Zr6CCl14 (Cmce): theory against experiment

Volume: calculated: r²SCAN+rVV10 24.09 Å³/atom; r²SCAN 24.89 Å³/atom | lab: 24.31 Å³/atom (diffraction)